Calculated properties

GeSi3TiZr in C2 by GGA-PBEsol → lattice parameter along the a axis 4.970 Å, unit-cell parameter b 8.499 Å, c 5.046 Å, ρ 5.293 g/cm3, mean nearest-neighbour distance 2.609 Å, lattice parameter β (conventional cell) 119.4 °
dhcp cobalt (0001) surface, 6.0 Å slab by r²SCAN → work function φ 5.06 eV [experiment: Co (hcp, P63/mmc): work function 5.1 eV ((0001) face, 300 K, photoemission)]
TiFeSb, (110) film, about 8 Å thick, with Mn for the outermost Ti by GGA-PBEsol (remark: doubtful) → net spin moment 0.45 μ_B/atom
ZnTe (zinc telluride), (110) slab, 13.1 Å slab by HSE06@PBE → VBM depth below vacuum 5.68 eV [experiment: ionisation energy 5.76 eV ((110) face)]
Sc2O3, (0001) film, about 7 Å thick, with Se for the outermost O by WC → electronic density of states near the Fermi level (within about 0.2 eV) 0.653 states/eV per atom
C3Ge2Si5 in Cm, Ga(Si) (site 5 of 5), with 20% gallium by optB88-vdW → electronic density of states near the Fermi level (within about 0.4 eV) 0.106 states/eV per atom
CdMg2O4Zn in Cm, neutral Cd(Zn) (site 2 of 2), relative to the pure elements, supercell of 32 atoms by RPBE+D3 (remark: doubtful: it includes the strain energy of another functional's geometry) → defect formation energy 1.12 eV
Al (aluminum), thin (0001)-oriented layer, approximately 7 Å thick, with Ag on the outermost Al sites by BLYP (remark: doubtful) → electronic density of states near the Fermi level (within about 0.2 eV) 0.464 states/eV per atom
PtSTe in P3m1 by SCAN → electronic density of states near the Fermi level (within about 0.4 eV) 0.223 states/eV per atom
Cr2MoSi6 in C222, neutral Cr(Mo), relative to the pure elements, supercell of 36 atoms by PET-OMat-S (machine-learned potential) → defect formation energy 0.21 eV
FeB-type hafnium monosilicide (001) surface in Pnma, 7.8 Å slab by DFT-LDA → electronic density of states near the Fermi level (within about 0.2 eV) 0.789 states/eV per atom
Re2Ta in I4/mmm by PET-MAD-S 1.6 (machine-learned potential) → formation enthalpy -0.18 eV atom⁻¹
AlAs3Ga2 (010) surface in Imm2, 6.1 Å slab by PBE+D3 → VBM depth below vacuum 5.21 eV
Cd3Mg6O10Zn in Pm by GGA-PBE → ρ 5.422 g/cm3, mean nearest-neighbour distance 2.164 Å, lattice parameter along the a axis 5.405 Å, unit-cell parameter b 3.114 Å, c 13.02 Å, lattice parameter β (conventional cell) 97.98 °
Hf3TiO8 in I-42m by GGA-PBE → mean clamped-ion dielectric constant 5.364, mean long-wavelength refractive index 2.316, linear birefringence (e-ray index minus o-ray index) -0.148
InAlP2, (11-20) film, about 8 Å thick ({110} on the underlying cubic axes), with Sb for the outermost P by HSE03 → conduction band minimum below the vacuum level 3.65 eV
B6Mg2Mn (001) surface in C2/m, 18.4 Å slab by GGA-PBEsol → work function φ 3.71 eV
ordered AlP0.2As0.8 (100) surface in I-4, 4.5 Å slab by DFT-LDA → VBM depth below vacuum 5.65 eV
Ni2SiTeY2 in R3m by GGA-PBE → hole eff. mass (directional harmonic avg.) 0.343 m₀
Sb4Se3Te3 in C2/m by GGA-PBE → K_0 17 GPa
HfPtS4 in P2/m, nanosheet, 1-layer slab by optB88-vdW (remark: doubtful: the cell's symmetry or starting geometry may have kept it from a lower structure) → hole eff. mass (directional harmonic avg.) 0.670 m₀
cristobalite-like boron phosphate, Ge(B), 1/5 substitution by GGA-PBE → substitution energy E_sub 4.35 eV
Fe4LaP12 in Im-3, neutral La(Fe), 34 atoms/cell by GGA-PBEsol → mean outward NN displacement Δr around the defect 0.394 Å, greatest distance moved by any host atom 0.967 Å
rutile tin dioxide (001) surface, 6.4 Å slab by HSE06@PBE → VBM depth below vacuum 8.34 eV [experiment: SnO2 (rutile, P42/mnm): ionisation energy 8.5 eV]